Calculated properties

compound & space group & system & experiment & theory & remark & result \\
\hline
ZrVS4 & Pc & - & - & PBEsol & without LO-TO splitting & ω_max(Γ) 404 cm⁻¹ \\
D022 tantalum trialuminide & - & Li_{Ta}, 1 in 9 & - & vdW-DF-C09 & - & DOS within ~0.4 eV of EF 0.215 states/eV per atom \\
NbMo3S4Se4 & P-6m2 & Sb substituting for Mo (next to 3 S and 3 Se), 8.33% Sb & - & r2SCAN+D3(BJ) & - & DOS within ~0.4 eV of EF 0.279 states/eV per atom \\
Nb3SBr7 & P3m1 & sheet, 3 layers & - & rVV10 & doubtful & work function Φ 6.01 eV \\
Ba2Pd6GaAl & R-3 & (11-20) surface, 10.0 Å film & - & HSE06 & - & DOS within ~0.2 eV of EF 0.293 states/eV per atom \\
trigonal Zn2Cd4S5Se & P3m1 & - & - & r2SCAN & - & lattice parameter a 4.056 Å; cell length c 20.17 Å \\
orthorhombic copper germanium sulphide(100) surface & Imm2 & 3.7 Å film & - & r2SCAN+SOC & - & IP 5.04 eV \\
titanium iron arsenide Ti4Fe2As3 & - & (010) slab, about 11 Å thick ({10-10} on the underlying hexagonal axes), with Hf for the outermost Ti & - & HSE06 & doubtful & work function Φ 3.70 eV \\
Ba2ScAgO4 & P4/mmm & Cd substituting for Sc, 1 in 4 & - & r2SCAN-L & - & calculated largest eigenvalue gap in the neighborhood of the Fermi level 1.792 eV; calculated energy of the lowest unoccupied state relative to the highest occupied state 0.000 eV \\
Cu2VS4 & - & sheet & - & r2SCAN & - & lattice parameter a 5.398 Å; vertical distance between the top and bottom atoms 2.450 Å \\
4H-zinc(II) sulfide & P63mc & As_{Zn} (site 2 of 2), 1 in 16 & - & r2SCAN & - & ΔE_sub 4.30 eV \\
tetragonal TaSi2C3 & I-4m2 & neutral H_{i}, 30-atom cell & - & r2SCAN & - & largest host-atom relaxation distance 0.140 Å \\
monoclinic cesium silver chromium telluride Cs2Ag2CrTe4 & C2/m & - & - & SevenNet-0 (machine-learned potential) & - & K0 21 GPa \\
tetragonal scandium aluminum silicide Sc2AlSi2(100) surface & P4/mbm & 9.8 Å film & - & r2SCAN & - & average nearest-neighbor distance ⟨dNN⟩ 2.554 Å; film thickness measured between the outermost atomic centers 8.582 Å; shortest interatomic distance 2.344 Å \\
monoclinic tantalum tin oxide Ta2SnO6 & C2/m & - & Ta2SnO6 (Cc): volume 12.85 Å³/atom (diffraction) & HSE06 & - & average volume per atom 14.6 Å^3/atom \\
NbWMo2Se8 & Cm & - & - & r2SCAN & - & DOS within ~0.4 eV of EF 0.310 states/eV per atom \\
beta-InSe & P63/mmc & - & band gap 1.28 eV & HSE06+D3(BJ) & - & calculated largest eigenvalue gap in the neighborhood of the Fermi level 1.238 eV; calculated energy of the lowest unoccupied state relative to the highest occupied state 1.238 eV \\
monoclinic strontium calcium niobium oxide Sr2CaNbO6 & P21/c & neutral Sr_{Ca}, 40-atom cell & - & r2SCAN & - & mean radial shift ⟨Δr⟩ of the defect's first neighbours (negative if inward) 0.092 Å; largest host-atom relaxation distance 0.199 Å \\
monoclinic Bi2Sb2Se3Te3 & C2/m & neutral Te_{Bi}, 30-atom cell & - & HSE06+D3(BJ) & - & calculated energy of the lowest unoccupied state relative to the highest occupied state 0.000 eV \\
monoclinic magnesium cadmium telluride MgCdTe2(010) surface & Cm & 11.4 Å film & - & PBEsol & - & IP 5.55 eV \\
monoclinic Al2Ga2PSbAs2 & Pm & - & - & PET-OMat-S (machine-learned potential) & - & average volume per atom 24.4 Å^3/atom \\
MnVSb2O8 & Cmmm & (100) surface, 9.7 Å film & - & HSE06 & - & work function Φ 6.20 eV \\
Sr2PdIn2 intermetallic & - & (001) slab, about 11 Å thick (on the ordered crystal's own axes), with Ga for the outermost In & - & r2SCAN & - & calculated energy band gap 0.00 eV \\
tetragonal Ag5Cu3 intermetallic & I4mm & (100) facet, 9.9 Å film & - & OFR2 & - & work function Φ 4.24 eV \\